First-principles data

With DD-r²SCANH, we obtain for CuGaCl4 (#82) (-1% isotropic strain within the (001) plane) a calculated lowest direct band-gap energy E_dir of 5.558 eV. Calculations on BaScAu2Ga2 (P-3m1) with HISS yield a B0 of 71 GPa. Calculations on Sc2PdAg (#123) with r²SCAN yield a cell volume per atom of 18.9 A^3/atom. With r²SCAN, we obtain for MgCdHgSe3 (#8) a hole conductivity effective mass (directional harmonic mean) of 0.281 m_0. With GGA-PBEsol, we obtain for TiAlH6 (R-3) (on the lattice of CrAlH6) an average nearest-neighbor distance of 1.732 Å and a ⟨dNN⟩ (Ti site, 6-fold coordination) of 1.838 Å. Calculations on HfTi2NbN4 (Pmm2) (on the lattice of HfZr2NbN4) with GGA-PBEsol yield a dimensionless electron–phonon coupling λel-ph of 0.699 and a 300 K electron mean free path of 2.640 nm. With r²SCAN+rVV10, we obtain for ordered Cd0.6Mg0.4S0.2Te0.8 (#160) a cell volume per atom of 32.0 A^3/atom. Calculations on 2H-tungsten disulphide (#194) (-0.75% isotropic strain within the (0001) plane) with MACE-MPA-0+D3(BJ) (machine-learned potential) yield an energy relative to the unstrained structure of 2.062 meV atom⁻¹ and an average in-plane normal stress (+ tensile, − compressive) of -2.506 GPa. With GGA-PBEsol, we obtain for ordered Mg0.5Zn0.5S0.75Se0.25 (#156) (+2% uniaxial strain parallel to [11-20]) a lowest zone-centre optic mode frequency (negative when imaginary) of 39.43 1/cm, a direction-averaged optical dielectric constant of 5.328 and a directionally averaged long-wavelength refractive index of 2.308. Calculations on ordered Nb2In0.5Ga0.5 (#12) with AM05 yield an E_form of -0.07 eV atom⁻¹. Calculations on La2CoNiO6 (#148) with r²SCAN+SOC yield a net magnetization of 0.29 Bohr magnetons per atom. With SevenNet-0 (machine-learned potential), we obtain for Sr2LuSbO6 (#12) (remark: without LO-TO splitting) a highest optical phonon frequency at Γ of 722 1/cm. Calculations on FeBe3 (#123) (+0.8% uniaxial strain parallel to [110]) with r²SCAN (remark: not the ground state) yield an average DOS within approximately ±0.4 eV of the Fermi level of 0.339 states/eV per atom, a highest Γ-point phonon frequency of the simulation cell of 615.7 1/cm, a maximum local spin moment of 1.710 Bohr magnetons, an energy relative to the unstrained structure of 0.394 meV atom⁻¹ and a uniaxial normal stress (compression negative) of 1.896 GPa. Calculations on BaMg2Bi2 (I4/mmm) with HSE yield a calculated energy gap of 0.59 eV. Calculations on TiSi2O6 (#162) with r²SCAN yield an E_form of -2.99 eV atom⁻¹. With GGA-PBEsol, we obtain for AgBa2Br5 (#15) a B0 of 29 GPa. Calculations on Ga3BP3Sb (#156) with PET-OMAD-S (machine-learned potential) yield a cell volume per atom of 19.5 A^3/atom. Calculations on Sc4TiVNi6 (C2/m) (on the lattice of Sc4TiVPd6) with r²SCAN (remark: without LO-TO splitting) yield a highest optical phonon frequency at Γ of 259 1/cm. With GGA-PBEsol, we obtain for α-PbO2 (Pbcn) (-0.5% uniaxial strain along [100]) a cell volume per atom of 13.7 A^3/atom. In experiments on unstrained PbO2 (Pbcn), the volume is 13.49 Å³/atom (diffraction). With MACE-MPA-0 (machine-learned potential), we obtain for V4FeCo5Al2 (I4/mmm) (remark: doubtful: it relaxed to a cell whose proportions differ from the given one's by over 8%) a Debye characteristic temperature from elastic data of 455.2 K. Calculations on Ni4MnCu3 (#42) with r²SCAN+rVV10 (remark: doubtful: it includes the strain energy of another functional's geometry) yield an enthalpy of mixing ΔH_mix from the Pmmn end members NiCu and NiMn of -124.1 meV atom⁻¹. With GGA-PBEsol, we obtain for ordered Cs0.5K1.5AuBi (#6) (remark: doubtful) a direction-averaged optical dielectric constant of 9.091 and a directionally averaged long-wavelength refractive index of 3.015. With HSE, we obtain for Ti4In3 (#191) a lowest zone-centre optic mode frequency (negative when imaginary) of 60.14 1/cm. Calculations on Hf3NbN4 (#187) with r²SCAN yield an average DOS within approximately ±0.2 eV of the Fermi level of 0.345 states/eV per atom. Calculations on ScAgTe2 (#164) with B1WC yield a calculated energy gap of 0.97 eV. With GGA-PBEsol, we obtain for W4AlB (#97) a cell volume per atom of 13.6 A^3/atom. Calculations on IrPtSn4 (#123) with r²SCAN yield an a-axis lattice constant of 4.536 Å, a unit-cell parameter c of 6.401 Å, a mass per unit volume of 10.87 g/cm3 and an average nearest-neighbor distance of 2.766 Å. Calculations on cesium hexachloroplumbate(IV) (#164) with r²SCAN yield an E_form of -1.60 eV atom⁻¹. With GGA-PBEsol, we obtain for Cs3ZnF6 (#2) (remark: without LO-TO splitting) a highest optical phonon frequency at Γ of 414 1/cm. Calculations on Sc2GeSi2 (P4/mbm) with HSEsol yield a calculated energy gap of 0.00 eV. Calculations on Ag2CdSiTe4 (#121) with GGA-PBEsol yield a Voigt–Reuss–Hill shear modulus of 15.05 GPa, a modulus of elasticity (Hill average) of 40.90 GPa, an elastic constant C11 of 61.27 GPa, an elastic constant C12 of 41.77 GPa and an elastic constant C13 of 42.31 GPa. With r²SCAN, we obtain for Lu2YAlO6 (#148) a mass per unit volume of 7.578 g/cm3, an average nearest-neighbor distance of 2.017 Å, an a-axis lattice constant of 5.619 Å, a unit-cell parameter c of 13.51 Å and a ⟨dNN⟩ (Lu site, 6-fold coordination) of 2.275 Å.